1. Am4PuO10 in I4/mmm, No. 139: r2SCAN volume 13.0 Å³ per atom
2. Na3Ba3AsP2 in P-62m: r2SCAN+rVV10 volume 28.6 Å³ per atom
3. DyS2 in P4/nmm, No. 129: r2SCAN volume 19.6 Å³ per atom
4. SnBaS3 in C2/c, No. 15: r2SCAN+rVV10 volume 25.6 Å³ per atom
5. ordered In1.5Ga1.5Sn4 in Immm, No. 71: r2SCAN volume 26.1 Å³ per atom
6. Mn5SiP2 in Immm, No. 71: r2SCAN volume 13.6 Å³ per atom
7. Nb4GaTe4Se4 in F-43m, No. 216: r2SCAN+rVV10 volume 25.3 Å³ per atom
8. Hf2ZrFe3 in P4/mmm: r2SCAN volume 15.6 Å³ per atom
9. Fe5Ge3O12 in Fdd2, No. 43: r2SCAN+U volume 11.2 Å³ per atom
10. C20H20I2N8 in P-1, No. 2: r2SCAN+rVV10 volume 10.8 Å³ per atom
11. Zn3Mn3O8 in C2/m: r2SCAN+U volume 10.6 Å³ per atom
12. HfNpNa2N4 in P2/m, No. 10: r2SCAN volume 13.6 Å³ per atom
13. Ga in C2/m, No. 12: r2SCAN volume 18.1 Å³ per atom; vs expt.: Ga (Cmcm): volume = 18.68 Å³/atom (257 K, diffraction)
14. RuAcAsH in P4/nmm, No. 129: r2SCAN volume 18.6 Å³ per atom
15. CoPd4Pt in C2/m: r2SCAN volume 14.6 Å³ per atom
16. ReNiF6 in P-1, No. 2: r2SCAN+U+rVV10 volume 13.2 Å³ per atom
17. SbAs in P213, No. 198: r2SCAN+rVV10 volume 28.1 Å³ per atom; vs expt.: SbAs (R-3m): volume = 25.35 Å³/atom (diffraction)
18. MnW2VB4 in Pmm2, No. 25: r2SCAN volume 9.6 Å³ per atom
19. AlBa3As3 in Pnma, No. 62: r2SCAN+rVV10 volume 31.9 Å³ per atom; vs expt.: AlBa3As3 (Cmce): volume = 32.33 Å³/atom (200 K, diffraction)
20. ZnIrNiSc in Pmmm, No. 47: r2SCAN volume 14.2 Å³ per atom
21. CoFe2Sc6 in Immm, No. 71: r2SCAN volume 19.4 Å³ per atom
22. Na2NiRhO4 in P2/m: r2SCAN+U volume 10.5 Å³ per atom
23. Ga2InMg in Pmmn, No. 59: r2SCAN volume 20.4 Å³ per atom
24. Pt3PdLa2As4 in P-4m2, No. 115: r2SCAN volume 19.8 Å³ per atom